First-principles data

According to revTPSS, the Ti-Cr-Mn compound Ti$_{5}$CrMn$_{6}$ (Immm) has a DOS within ~0.4 eV of E$_{F}$ of 0.971 states/eV per atom.

At the OFR2 level, the W-Ru-Co compound W$_{2}$Ru$_{7}$Co (P3m1) shows a DOS within ~0.2 eV of E$_{F}$ of 0.914 states/eV per atom, a degree of spin polarisation around E$_{F}$ of -2.31 % and a maximum atom-resolved spin moment of 0.946 Bohr magnetons.

According to HSE06, the lanthanum indium sulfide LaInS$_{2}$ (R$\bar{3}$m) (-3% biaxial strain in the (0001) plane) has an average volume per atom of 28.0 Å3/atom.

According to HSE06+BSE, SnO$_{2}$ (stannic oxide) (Fd$\bar{3}$m) (-3.6% uniaxial strain along [110]) has an index of refraction at 589 nm (excitons included) of 1.921. In the lab, unstrained SnO2 (rutile, P42/mnm) shows a refractive index of 2.006.

At the r2SCAN level, K$_{2}$PbF$_{2}$I$_{4}$ (I4/mmm) shows a formation energy from the elements of -1.50 eV/atom.

At the r2SCAN level, C$_{14}$H$_{8}$O$_{2}$ (P2$_{1}$/c) (at 1.5 GPa) (remark: doubtful) shows a directionally averaged hole effective mass (harmonic mean) of 4.313 m0.

At the optB88-vdW level, the Ti-Pd-Cu compound Ti$_{4}$PdCu (P4/mmm) (remark: doubtful: it includes the strain energy of another functional's geometry) shows a formation energy from the elements of -0.29 eV/atom.

According to PET-OMat-S (machine-learned potential), the Nb-Ni compound NbNi (Pmma) has a formation energy from the elements of -0.14 eV/atom. In experiments on NbNi (phase not stated), the formation enthalpy is -45.2 kJ/mol.

At the PBEsol level, Ra$_{2}$SH$_{2}$ (I4/mmm) shows a static relative permittivity of 14.4.

At the PET-OMat-S (machine-learned potential) level, the Nb-Cr compound Nb$_{7}$Cr (I4/mmm) shows an average volume per atom of 17.5 Å3/atom.

At the r2SCAN level, the hafnium tantalum titanium oxide HfTaTi$_{2}$O$_{8}$ (C2/m) shows a minimum distance from O to its nearest neighbors of 1.979 Å and a longest O bond length in the first coordination shell of 2.070 Å.

At the r2SCAN level, the scandium hafnium nitride Sc$_{5}$HfN$_{6}$ (C2/m) (-1.5% uniaxial strain along [100], other dimensions held) shows a DOS within ~0.4 eV of E$_{F}$ of 0.120 states/eV per atom, an energy relative to the unstrained structure of 4.013 meV atom⁻¹ and a σ (uniaxial, tension positive) of -7.167 GPa.

According to PET-OMAD-S (machine-learned potential), the Sc-Cu-Li compound Sc$_{3}$Cu$_{2}$Li (P4/mmm) (on the lattice of Sc3Cu2Zn) has an incompressibility of 68 GPa.

At the r2SCAN level, GaAl$_{2}$B$_{2}$P$_{4}$N (Imm2) shows a formation energy from the elements of -0.39 eV/atom.

At the MACE-MPA-0+D3(BJ) (machine-learned potential) level, Cs2BaGe2Te4 (C2/m) (remark: without LO-TO splitting) shows a top zone-centre optical mode of 180 1/cm.

At the r2SCAN level, the rubidium sodium rhenium oxide RbNa$_{2}$ReO$_{4}$ (I$\bar{4}$) (remark: doubtful) shows a conduction-band effective mass of 3.47 m0.

At the PET-MAD-S 1.6 (machine-learned potential) level, the Lu-Ga compound LuGa$_{2}$ (P6/mmm) (remark: doubtful: it relaxed to a cell whose proportions differ from the given one's by over 8%) shows an incompressibility of 83 GPa.

According to PBEsol+D3, hexagonal mercury(II) oxide (+1.5% biaxial strain in the (10-10) plane) (remark: doubtful: the k-points may have missed a band edge, or a crossing of bands) has a conduction-band effective mass of 2.19 m0.

According to HSE06, W3VSe3Te5 (P3m1) has a maximum atom-resolved spin moment of 1.368 Bohr magnetons.

According to vdW-DF-cx, the Mg-Zr-Pd-In compound MgZrPdIn (F$\bar{4}$3m) has a formation energy from the elements of -0.44 eV/atom.

At the PBEsol level, the aluminum bismuth sulfide AlBiS (Cmc2$_{1}$) shows a formation energy from the elements of -0.53 eV/atom.

At the HSE06+D3 level, SnF4 (I-43m) (remark: doubtful: two programs disagree under rev-vdW-DF2) shows a computed bandgap of 5.14 eV.

According to r2SCAN, Cu$_{2}$GeO$_{3}$ (Cc) has a computed bandgap of 0.29 eV.

According to N12, the V-Co-Ni compound VCo$_{3}$Ni$_{2}$ (C2/m) (remark: doubtful: it includes the strain energy of another functional's geometry) has a formation energy from the elements of -0.08 eV/atom.

At the PBEsol level, Rb2RuF6 (P-3m1) (on the lattice of Cs2RuF6) shows an average nearest-neighbor distance of 2.191 Å and a ⟨d⟩ from the Rb site to its 12 NNs of 3.142 Å.

According to HSE06, Mg3ZnO4 (Cmmm) (on the lattice of Mg3MnO4) (remark: doubtful) has a directionally averaged hole effective mass (harmonic mean) of 4.102 m0.

At the TPSS level, the thallium potassium indium oxide TlKIn$_{2}$O$_{2}$ (Cm) (at 8 GPa) shows a computed bandgap of 0.00 eV.

According to HSE06, Ga$_{2}$Al$_{2}$AsSb$_{3}$ (Fmm2) (Amm2 order) has a formation energy from the elements of -0.32 eV/atom.

At the PBEsol level, SrHfO3 (Cmcm) (-1% uniaxial strain along [100]) shows a conduction-band effective mass of 0.54 m0.

At the PBEsol+D3(BJ) level, CO$_{2}$ (carbon dioxide) (P4$_{2}$/mnm) (at 1 GPa) shows an average volume per atom of 12.7 Å3/atom. In experiments on CO2 (Pa-3) at ambient pressure, the volume is 14.82 Å³/atom (150 K, diffraction).

According to SG4, the lithium silver tantalum selenide LiAg$_{2}$TaSe$_{4}$ (I$\bar{4}$) (-4.5% uniaxial strain along [100], other dimensions held) has an energy relative to the unstrained structure of 8.851 meV atom⁻¹ and a σ (uniaxial, tension positive) of -2.472 GPa.

According to HSE06, HfSi5N8 (I-4) has an average volume per atom of 10.4 Å3/atom.